Compound	Space group	System	measured	Theory	Enthalpy of formation [eV/atom]
Sr2Al2SiO7	P21	-	Sr2Al2SiO7 (P-421m): formation enthalpy = -941.83 kcal/mol (298 K)	r²SCAN+rVV10	-3.37
AcIr2In2	P4/nmm	-	-	DFT-r2SCAN	-0.50
orthorhombic Zr₄CuO₂	#63	-	-	DFT-PBEsol	-1.66
rhombohedral InSbTe₃	#160	-	-	r²SCANh	-0.27
hexagonal Ba₃(BO₃)As	#194	-	-	DFT-r2SCAN	-2.54
Hf3Ir5B2	P4/mbm	-	-	r²SCAN+rVV10	-0.89
monoclinic CuMg₁₇Zn₉O₂₇	#8	-	-	DFT-r2SCAN	-2.40
trigonal Bi₇GaGe₈Te₂₀	#156	-	-	DFT (LDA)	-0.14
triclinic Rb₃KNb₄(PO₄)₈	#2	-	-	DFT-HSE06	-2.51
orthorhombic Sc₃HfSi₈	#25	-	-	DFT (LDA)	-0.66
fcc lead	-	-	-	r²SCAN+rVV10	0.00
tetragonal TaNb₈	#139	-	-	DFT-r2SCAN	0.00
trigonal Hf₃₆B	#164	spin-restricted	-	DFT-r2SCAN	-0.02
rock-salt LaS	Fm-3m	no spin	LaS (Fm-3m): formation enthalpy = -464.42 kJ/mol, or -2.4067 eV/atom (298 K)	r²SCAN+rVV10	-2.47
Y2Cu2Zn	Immm	-	-	DFT-PBEsol	-0.28
zinc-blende gallium antimonide	#216	-	formation enthalpy = -41.9 kJ/mol	r²SCAN+rVV10	-0.20
pyrochlore Y₂Mn₂O₇	-	-	-	r²SCAN+U	-2.91
LaCoSn2	P4/nmm	-	-	r²SCAN+rVV10	-0.45
In6Al7	R-3m	-	-	DFT-r2SCAN	0.14
orthorhombic Fe₅Al₆	#71	-	-	DFT-r2SCAN	-0.20
Ca2CoMoO6	P21/c	-	-	r²SCAN+U	-2.50
orthorhombic LiVSiO₄	#63	-	-	r²SCAN+U	-2.77
rhombohedral SmBiTe₃	#160	-	-	r²SCAN+rVV10	-0.95
tetragonal Ti₄O₅	#87	-	-	r²SCAN+rVV10	-3.01